First-principles data

Compound & Symmetry & System & Functional & Average volume per atom [Å³ per atom] & measured \\
\hline
zirconium titanate & Pc & +0.75% uniaxial strain along [100] & PET-MAD-S 1.6+D3(BJ) (machine-learned potential) & 10.9 & - \\
Ti₂RhAl₃ & Pmm2 & - & DFT (PBEsol) & 15.0 & - \\
Pt₂GeSi & Pmma & - & optB88-vdW & 16.0 & - \\
In₂Ga₂SSe₃ & P3m1 & - & PBE+D3(BJ) & 26.1 & - \\
CdZnPBr & R3m & - & rev-vdW-DF2 & 22.5 & - \\
HgZnS₂ & P3m1 & - & Stillinger-Weber (force field) & 22.3 & - \\
Bi2TiAlO6 & P4/mmm & at 3 GPa & DFT (PBEsol) & 11.3 & - \\
high-temperature tetragonal niobium oxyphosphate & - & - & DFT (PBE) & 12.6 & NbPO5 (P4/n): volume 11.97 Å³/atom (diffraction) \\
Li₂Ni₃F₈ & R3̄m & - & rev-vdW-DF2 & 11.3 & - \\
VPtS₂Se₂ & P3m1 & - & PBE+D3(BJ) & 19.4 & - \\
WMo₃Se₄Te₄ & Pm & - & rev-vdW-DF2 & 23.0 & - \\
Li2H & P-3m1 & - & DFT (PBEsol) & 11.5 & - \\
In₃AlGa₂P₆ & P31m & +2% biaxial strain in the (0001) plane & DFT (PBEsol) & 23.4 & - \\
hexagonal molybdenum phosphide & - & -2.4% biaxial strain in the (0001) plane & PET-MAD-S 1.6 (machine-learned potential) & 13.9 & unstrained MoP (P-6m2): volume 14.35 Å³/atom (diffraction) \\
B₄N₃As & P6̄m2 & - & DFT-LDA & 11.0 & - \\
BaZnAsF & P4/nmm & -0.8% uniaxial strain along [100] & DFT (PBEsol) & 20.6 & - \\
kyanite (Al₂SiO₅) & - & - & SevenNet-l3i5 (machine-learned potential) & 9.5 & volume 9.13 Å³/atom (diffraction) \\
KAgBrI & R3m & - & MACE-MPA-0+D3(BJ) (machine-learned potential) & 31.6 & - \\
Cs₂RbPb₃I₉ & P3̄m1 & - & DFT-LDA & 46.2 & - \\
FeNiSi₄ & R3̄m & - & DFT (PBE) & 13.1 & - \\
Ru₂NiSi₆ & Immm & - & optB88-vdW & 14.5 & - \\
MoRe & R3̄m & at 16 GPa & PET-OMat-S (machine-learned potential) & 14.7 & - \\
Ba2TiTaO6 & P4/mmm & -1.5% biaxial strain in the (001) plane & vdW-DF-cx & 13.0 & - \\
Hf2CN & R-3m & -0.5% uniaxial strain along [100] & CHGNet 0.3.0 (machine-learned potential) & 12.1 & - \\
cesium nickel chloride & P6₃/mmc & +1.2% uniaxial strain along [0001] & vdW-DF-cx & 25.8 & unstrained CsNiCl3 (P63/mmc): volume 25.93 Å³/atom (100 K, diffraction) \\
BSbO₄ & P3₁21 & - & PBEsol+D3 & 11.0 & - \\
BaPbZr2O6 & Cm & - & DFT (PBEsol) & 14.6 & - \\
HfZrW₂S₈ & C2/m & - & PET-OMAD-S (machine-learned potential) & 19.0 & - \\
W₂NiAl₅ & P4/mmm & - & MACE-MPA-0 (machine-learned potential) & 14.3 & - \\
In₂SeS & P6̄m2 & - & PBE+D3(BJ) & 27.9 & - \\
Ti7Ag3Al4 & P4mm & - & EAM (force field) & 17.5 & - \\
Cs2O6BrCl & Cm & - & DFT (PBE) & 20.2 & - \\